Computed values

1. PbIn2SnO6 (R-3), at 3 GPa: HSE calculated energy gap 3.1 eV
2. Ag2Ga3Sn (C2/m): optB88-vdW average volume per atom 20 Å³/atom
3. I2Pb, two-dimensional crystal, biaxially strained in plane by -0.5%: LDA harmonic average of the effective mass of holes over crystal directions 0.907 m_0
4. CuDyGe2Ni (No. 119): PBEsol+SOC calculated energy gap 0.0 eV
5. InLa2O2 (No. 139): LDA (remark: doubtful: the average over energy may be far from the value at the Fermi level itself, and can even change the other way) electronic DOS in a window of about ±0.2 eV centered on the Fermi energy 0.882 states/eV per atom
6. Gd4PtHg2Ga (Pmmm), -0.75% uniaxial strain along [010]: GGA-PBEsol calculated energy gap 0.0 eV
7. C6H17PN2O5 (No. 2): PBEsol+D3(BJ) average electron effective mass 0.83 m_0
8. La2Pt (No. 62): PET-MAD-S 1.6 (machine-learned potential) E_form -0.9 eV per atom
9. ilmenite-type CaO3Sn, +2.25% shear, axes [0001] and [1-100]: DD-r²SCANH calculated energy gap 6.0 eV; vs observed: unstrained CaO3Sn (R-3): band gap 4.4 eV (powder, optical absorption)
10. Ga6AlP6As (R3m), at 3 GPa: HSE volumetric strain -3.075 %
11. O6Pb2SiTi (No. 123): GGA-PBEsol (remark: doubtful) average electron effective mass 0.60 m_0
12. Ge2N2O (Imm2), -1% biaxial strain in the (100) plane: GGA-PBEsol average volume per atom 14 Å³/atom; vs observed: unstrained Ge2N2O (Cmc21): volume 13.68 Å³/atom (diffraction)